DFT results

compound; space group; case; method; remark; E_vac − E_CBM [eV]; experimental value
Sb2Se3; -; 2D sheet; r2SCAN; -; 4.41; -
monoclinic CsSbO2; C2/c, no. 15; (001) facet, 9.4 Å thin film; BLYP+D3; -; 1.56; -
zinc blende ZnS; -; (110) facet, 11.6 Å thin film; r2SCAN; -; 3.41; electron affinity 3.8 eV ((110) face, photoemission ionisation energy minus band gap)
P; -; 2D sheet; r2SCAN; -; 4.24; -
ZnSe; -; (110) surface slab, t ≈ 8 Å, outermost Se atoms replaced with Te; HSE06; -; 2.94; -
monoclinic AlGa3As4; Cm, no. 8; (010) facet, 4.1 Å thin film; HSE06@PBE; -; 3.44; -
PbBr2; Cmce; sheet, 2 layers; r2SCAN+rVV10; -; 4.14; -
PbI2; -; Bi substituting for Pb in a sheet, 1 in 12; HSE06; -; 3.77; -
hexagonal ZnTe; P6_3mc, no. 186; (10-10) facet, 8.7 Å thin film; PBEsol; -; 3.88; ZnTe (F-43m): electron affinity 3.5 eV (300 K)
rhombohedral Bi2Se3; -; 2D sheet, N = 3 layers; LDA; -; 5.18; -
rhombohedral SnCdTe3; R3m, no. 160; (11-20) facet, 6.5 Å thin film; LDA; -; 5.00; -
orthorhombic IrSbS; Pmn2_1, no. 31; (100) facet, 3.8 Å thin film; HSE06; -; 4.45; -
1T-HfS2; P-3m1; sheet, 2 layers; PBE+D3(BJ); -; 5.18; -
Cd2SnO4; Pbam; (010) surface, 10.0 Å film; PBEsol; -; 5.28; -
rhombohedral CdCl2; R-3m, no. 166; 2D sheet, 1L; LAK; -; 3.59; -
TiCdBr6; -; 2D sheet; r2SCAN; -; 5.56; -
tetragonal LaSi2NbO8; I-4m2, no. 119; (100) facet, 10.3 Å thin film; LDA; -; 4.79; -
Sb4Te3S3; -; sheet; r2SCAN; -; 4.32; -
trigonal Te; P3_121, no. 152; (0001) facet, 6.0 Å thin film; LDA; -; 5.19; Te (P3121): electron affinity 4.6 eV
MoSTe; -; 2D sheet, in-plane strain εxx = εyy = +1%; HSE06; doubtful; 3.45; -
corundum-type In2O3; R-3c, no. 167; (0001) facet, 7.4 Å thin film; PBE; -; 5.08; In2O3 (Ia-3): electron affinity 4.5 eV
GaSe; -; 2D sheet; HSE06; -; 3.55; -
KI; -; (001) surface slab, t ≈ 11 Å, outermost K atoms replaced with Cs; optB88-vdW; -; 0.54; -
monoclinic ZrHfSe4; P2_1/m, no. 11; (010) facet, 4.0 Å thin film; HSE06@PBE; -; 3.78; -